Calculated properties

Crystal & Symmetry & Case & Theory & Remark & Result & measured \\
\hline
AsGaInN & P3m1, no. 156 & (11$\bar{2}$0) slab, film 7.5 angstroms in thickness & GGA-PBEsol & - & ionization energy 5.10 eV & - \\
AgGa$_2$La$_2$ & P4/mbm, no. 127 & (100) slab, film 7.1 angstroms in thickness & MS-B86bl & - & DOS within ~0.2 eV of E$_F$ 1.111 states/eV per atom & - \\
ordered Mg$_{0.25}$Cd$_{0.5}$Zn$_{0.25}$S$_{0.75}$Te$_{0.25}$ & Pm, no. 6 & - & HSE & - & computed energy gap 2.19 eV & - \\
AtIN$_2$Zr$_2$ & C2/c, no. 15 & - & HSE06+D3 & - & V/N 25.1 Å³/atom & - \\
W3MoS4Te4 & Cm & - & optB88-vdW & - & V/N 23.5 Å³/atom & - \\
WCr & P4/nmm & - & SevenNet-0 (machine-learned potential) & - & V/N 14.0 Å³/atom & - \\
Li3TaO4 & C2/m & neutral Ta vacancy, 48-atom cell & HSE & - & computed gap between the highest occupied and lowest unoccupied levels 0.000 eV; total magnetic moment per cell 5 μ_B; largest atomic spin magnetic moment 0.992 μ_B & - \\
BaOSr$_2$ & Fd$\bar{3}$m, no. 227 & substitutional hafnium impurity at the strontium site, 1-in-16 replacement & r²SCAN & doubtful & total magnetic moment per cell 0.250 μ_B; largest atomic spin magnetic moment 0.543 μ_B & - \\
ordered In$_{0.5}$Ga$_{0.5}$BAs$_2$ & P1, no. 1 & (010) slab, film 3.7 angstroms in thickness & LDA & - & electron affinity 4.04 eV & - \\
WIr3 & Pm-3m & - & HSE & - & computed energy gap 0.00 eV & - \\
OSc$_2$ & - & thin (101)-oriented layer, ≈12 Å thick, Sc → Ga substitution at the outermost Sc sites & HSE & - & WF 3.43 eV & - \\
CrFe2Al & P4/mmm & - & r²SCAN+SOC & - & DOS within ~0.2 eV of E$_F$ 0.535 states/eV per atom; largest atomic spin magnetic moment 1.422 μ_B; largest magnitude of the atomic orbital moment μ$_L$ 0.009 μ_B & - \\
F$_6$NiSn$_2$ & - & substitutional platinum impurity at the nickel site in a sheet, 1-in-4 replacement & LDA+U & doubtful: a missing or small moment may come from starting with too little spin, or none & total magnetic moment per cell 4 μ_B & - \\
Cr$_3$Ni & Pm$\bar{3}$n, no. 223 & - & optB88-vdW & - & DOS within ~0.4 eV of E$_F$ 1.418 states/eV per atom & - \\
In$_7$P$_4$Sb$_3$ & P1, no. 1 & neutral vacancy on the antimony sublattice (site 1 of 3), vs. pure elements, 28 atoms/cell & r²SCAN & - & formation energy 2.22 eV & - \\
Al$_2$NiTa & - & thin (110)-oriented layer, around 8 Å in thickness, indices relative to the ordered structure's axes & GGA-PBEsol & - & WF 4.42 eV & - \\
IrSn & P$\bar{3}$m1, no. 164 & substitutional platinum impurity at the iridium site, 1-in-18 replacement & GAM & - & DOS within ~0.4 eV of E$_F$ 0.413 states/eV per atom & - \\
Ga$_3$In$_3$S$_2$Se$_4$ & P3m1, no. 156 & neutral indium antisite on the gallium site (site 1 of 3), 36-atom supercell & HISS & - & computed largest E$_g$ near the Fermi energy 1.238 eV; computed gap between the highest occupied and lowest unoccupied levels 1.238 eV & - \\
CIn$_2$Ni$_6$ & Fm$\bar{3}$m, no. 225 & (111) slab, film 13.0 angstroms in thickness & LDA & - & WF 5.01 eV & - \\
L12 Rh$_3$Ti & - & substitutional yttrium impurity at the rhodium site, 1-in-24 replacement & OFR2 & doubtful: it includes the strain energy of another functional's geometry & substitutional energy 1.14 eV & - \\
Ni$_6$Sc$_2$Si & C2/m, no. 12 & - & r²SCAN+rVV10 & - & formation energy from the elements -0.53 eV per atom & - \\
Fe$_4$Si$_4$Y$_3$ & I$\bar{4}$3m, no. 217 & neutral xenon interstitial, 33-atom supercell & HISS & - & DOS within ~0.4 eV of E$_F$ 0.358 states/eV per atom & - \\
SiTi$_5$ & Cmmm, no. 65 & (100) slab, film 9.8 angstroms in thickness & r²SCAN+rVV10 & - & DOS within ~0.2 eV of E$_F$ 1.244 states/eV per atom & - \\
C$_2$InNb$_4$P & P$\bar{6}$m2, no. 187 & substitutional arsenic impurity at the phosphorus site, 1-in-4 replacement & r²SCAN+D3(BJ) & - & substitutional energy 0.74 eV & - \\
Rb2PbTe2 & Ibam & neutral Te vacancy, 30-atom cell & LDA & - & computed largest E$_g$ near the Fermi energy 0.704 eV; computed gap between the highest occupied and lowest unoccupied levels 0.704 eV & - \\
rock-salt gallium nitride & - & - & GW (G₀W₀@r²SCAN) & - & computed largest E$_g$ near the Fermi energy 1.754 eV; computed gap between the highest occupied and lowest unoccupied levels 1.754 eV & GaN (phase not stated): band gap 3.5 eV (direct, at low temperature) \\
Y4CoCuS2 & Pm & - & r²SCAN & - & density ρ 5.342 g/cm^3; avg. NN distance r$_{NN}$ 2.689 Å; average distance from Cu to its 2 nearest neighbors 2.475 Å; average distance from Co to its 2 nearest neighbors 2.475 Å & - \\
Ag4CuZn5 & P4/mmm & - & HSE & - & DOS within ~0.2 eV of E$_F$ 0.220 states/eV per atom & - \\
AlPo$_2$Tl & I4/mcm, no. 140 & (101) slab, film 10.7 angstroms in thickness & HSE12 & - & computed smallest direct gap 1.383 eV & - \\
eta-manganese(II) nitride & - & - & HSE & not the ground state & DOS within ~0.2 eV of E$_F$ 0.249 states/eV per atom; spin polarization near the Fermi level -27.41 %; largest atomic spin magnetic moment 3.688 μ_B & ordered moment 3.4 μB (for Mn, 11 K, neutron powder diffraction) \\
Al$_4$CoGd$_2$Ge$_2$ & I4/mmm, no. 139 & (001) slab, film 9.7 angstroms in thickness & HSE & - & DOS within ~0.2 eV of E$_F$ 0.358 states/eV per atom; largest atomic spin magnetic moment 7.186 μ_B & - \\
CoO$_4$V & C2/m, no. 12 & substitutional titanium impurity at the vanadium site, 1-in-6 replacement & HSE & - & computed gap between the highest occupied and lowest unoccupied levels 2.177 eV; total magnetic moment per cell 1 μ_B; largest atomic spin magnetic moment 0.858 μ_B & - \\